First-principles data

Crystal  Space group  Functional  Result  expt.
claudetite II (As2O3)  -  r2SCAN+rVV10  density 4.11 g/cm³; energy above competing phases 7 meV/atom; cohesive energy 4.23 eV/atom  density 4020 kg/m³ (monoclinic (claudetite II)), cohesive energy 4.1007 eV per atom (claudetite, 0 K)
CaCuO2  Cmmm  r²SCAN  volume 11.7 Å³ per atom  -
monoclinic MoTlLiO4  Cm, #8  r²SCAN  net magnetic moment 0.00 μB per atom  -
rhombohedral TlCs4Br5  R-3m, #166  HSE06  calculated least direct gap 5.13 eV  -
B2CN2  R3m  AFQMC on cohesion (against r2SCAN)  correction by AFQMC to the cohesive energy -0.01 eV per atom  -
monoclinic TlCsTe3  P2_1/c, #14  r2SCAN+rVV10  density 5.69 g/cm³; energy above competing phases 52 meV/atom; cohesive energy 2.66 eV/atom  -
NpPuO4  P4/mmm  r²SCAN  density 11.39 g/cm³; cohesive energy 6.79 eV/atom  -
monoclinic Na2GeIrO6  P2_1/c, #14  r²SCAN  largest atomic moment 1.01 μB; magnetisation 0.00 T; lead of parallel spins over the best other order -92.9 meV per magnetic atom  -
rhombohedral In2SrP2  R-3m, #166  r²SCAN  density 4.76 g/cm³; energy above competing phases -70 meV/atom; cohesive energy 3.46 eV/atom  -
cubic SnRh  P2_13, #198  r²SCAN  volume 17.1 Å³ per atom  volume 16.92 Å³/atom (diffraction)
tetragonal LaBC5  I4_1md, #109  r²SCAN  density 4.71 g/cm³; energy above competing phases 140 meV/atom; cohesive energy 7.02 eV/atom; states at Fermi level 0.15 per eV per atom  -
Hf6Ni16Si7  Fm-3m  r²SCAN  net magnetic moment 0.00 μB per atom  -
monoclinic SrSiOS2  P2_1/c, #14  r²SCAN  formation energy -2.15 eV per atom  -
monoclinic PtLa2  P2_1/c, #14  r²SCAN  volume 31.4 Å³ per atom  -
C15 Fe2Y  Fd-3m, #227  r²SCAN  density 6.68 g/cm³; cohesive energy 4.44 eV/atom; states at Fermi level 1.136 per eV per atom  -
KTiCl3  C2/m  r2SCAN+U  density 2.43 g/cm³; energy above competing phases -10 meV/atom  -